Simulation summary

Within MS0, BaSrCdLaTe4 in P2/m, no. 10 (remark: doubtful: it includes the strain energy of another functional's geometry) is found to have a formation energy of -1.38 eV per atom.

Within PBEsol, disilicon dinitride oxide (Si2N2O) in Cmc21, no. 36 is found to have a hole mass (harmonic mean over directions) of 2.333 m_e.

Within SevenNet-0 (machine-learned potential), Co4Pt4Ni in I4/mmm, no. 139 is found to have a bulk modulus of 224 GPa.

C22H10Cl4N2 in P-1, no. 2 (P = 6 GPa) was studied in optB88-vdW, where its theoretical smallest direct gap equals 1.344 eV.

Ta6FeP2 in P-62m, no. 189 (shear strain of +3.38% between the [1-100] and [11-20] directions) was studied in HSE12s+SOC, where its theoretical band gap equals 0.00 eV.

Within r2SCAN, AuSn2Bi in R-3m, no. 166 is found to have a density of states within about 0.2 eV of the Fermi level of 0.428 states/eV per atom, a mean Fermi velocity of 10.05 10⁵ m/s and an energy relative to the P21/m structure of 44.42 meV/atom.

Within revTPSS, Au3Sb in Pm-3m is found to have a density of states within about 0.2 eV of the Fermi level of 0.304 states/eV per atom and a mean Fermi velocity of 10.14 10⁵ m/s.

Within r²SCAN+D3(BJ), TiMo3S6Te2 in P3m1, no. 156 (in the unit cell of ZrMo3S6Te2) is found to have a mean distance to the nearest neighbour of 2.482 Å and a mean distance from the Ti site to its 6 nearest neighbours of 2.444 Å.

MnNi5Al in P4/mmm, no. 123 was studied in HSE06 (remark: not the ground state; doubtful: it relaxed to a cell whose proportions differ from the given one's by over 8%), where its net magnetic moment equals 0.24 μB per atom.

Within LDA, CH3Cl3Sn in Pnma, no. 62 is found to have a mean electron effective mass of 0.70 electron masses.

Within r²SCAN+rVV10, MnZnCd2In3 in C2/m, no. 12 is found to have a net magnetic moment of 0.53 μB per atom.

Within r2SCAN, Y2FeCoGe4 in C2 (+0.75% biaxial strain in the (001) plane) is found to have a longest distance from Fe to its first shell of neighbours of 2.378 Å and a strain normal to the (001) plane of -0.924 %.

BaZrSn2O6 in P4mm was studied in PBEsol (remark: doubtful), where its hole mass (harmonic mean over directions) equals 1.851 m_e.

Within r2SCAN, TaSiC2 in P3m1 is found to have a lattice constant a of 3.222 Å, a lattice constant c of 27.33 Å, a density of 7.873 g/cm³, a mean distance to the nearest neighbour of 1.961 Å, a shortest distance from Ta to its first shell of neighbours of 2.035 Å and a longest distance from Ta to its first shell of neighbours of 2.212 Å.

C44H34N2S6 in P-1, no. 2 was studied in rVV10, where its shear modulus (Hill average) equals 4.19 GPa, its Young's modulus (Hill average) equals 11.15 GPa and its Poisson's ratio (Hill average) equals 0.329.

Within r2SCAN, ZnPb2Sn3Te5Se in Cm is found to have a formation energy of -0.37 eV per atom.

As measured, CdO (Fm-3m) has a highest zone-centre phonon of 262 cm⁻¹ (rocksalt, infrared measurements). CdO in Fm-3m was studied in PBEsol (remark: without LO-TO splitting), where its highest zone-center phonon frequency equals 259 cm⁻¹.

Within HSE06, YCoAlGa in Cmc21, no. 36 is found to have a formation energy of -0.43 eV per atom.

Within r2SCAN, Ba2Cu2NiO2Se2 in I4/mmm, no. 139 (remark: doubtful) is found to have a spin polarisation near the Fermi level of -38.59 % and a largest spin moment on one atom of 0.894 μB.

Ta2IrAl3 in P63/mmc, no. 194 was studied in TPSS, where its density of states within about 0.4 eV of the Fermi level equals 0.520 states/eV per atom.

Ta2Co2Ag in P4/mbm, no. 127 was studied in HSE06, where its elastic constant C33 equals 422.4 GPa, its elastic constant C44 equals 99.76 GPa, its Poisson's ratio (Hill average) equals 0.298, its longitudinal speed of sound in a polycrystal equals 5.084 km/s, its transverse speed of sound in a polycrystal equals 2.728 km/s and its elastic Debye temperature equals 371.9 K.

Within TASK, Ni4SiGe in Pmn21 is found to have a density of states within about 0.4 eV of the Fermi level of 0.383 states/eV per atom.

Within rev-vdW-DF2, 1T-vanadium(IV) sulfide is found to have a volume of 16.7 Å³ per atom.

Within PBEsol+DMFT, vanadium(II) selenide (VSe) in P63/mmc, no. 194 (uniaxial strain ε = +0.8% along [1-100]) (remark: not the ground state) is found to have a theoretical band gap of 0.65 eV.

In5AlP4As2 in P3m1, no. 156 was studied in HSE06, where its lattice constant a equals 4.169 Å, its lattice constant c equals 20.46 Å, its density equals 4.718 g/cm³, its mean distance to the nearest neighbour equals 2.526 Å, its shortest distance from In to its first shell of neighbours equals 2.549 Å and its longest distance from In to its first shell of neighbours equals 2.632 Å.

Within r2SCAN, Ga2AlN2P in Imm2 is found to have a mean electron effective mass of 0.18 electron masses.

MgHf2Ni4Al in P-3m1, no. 164 ((10-10)-plane biaxial strain: +0.5%) was studied in PBEsol, where its density of states within about 0.2 eV of the Fermi level equals 0.632 states/eV per atom, its energy relative to the unstrained cell equals 0.453 meV/atom and its mean in-plane stress, positive in tension equals 1.136 GPa.

Within r2SCAN, Mg2CuGaSe4 in I-4, no. 82 is found to have a theoretical band gap of 1.46 eV.

CsRbCdFeH6 in P3m1, no. 156 (in the unit cell of CsRbMgFeH6) was studied in HSE06, where its theoretical smallest direct gap equals 3.660 eV, its shear modulus (Hill average) equals 13.90 GPa, its Young's modulus (Hill average) equals 35.98 GPa, its elastic constant C11 equals 38.03 GPa, its elastic constant C12 equals 16.00 GPa and its elastic constant C13 equals 4.33 GPa.

CrIn in Fd-3m, no. 227 was studied in HSE06, where its formation energy equals 0.07 eV per atom.

Within HSE06+D3(BJ), Au2CO3 in P21/m, no. 11 is found to have a theoretical smallest direct gap of 2.402 eV.

La3SnC2 in I4/mmm, no. 139 was studied in PBEsol, where its density of states within about 0.2 eV of the Fermi level equals 0.392 states/eV per atom.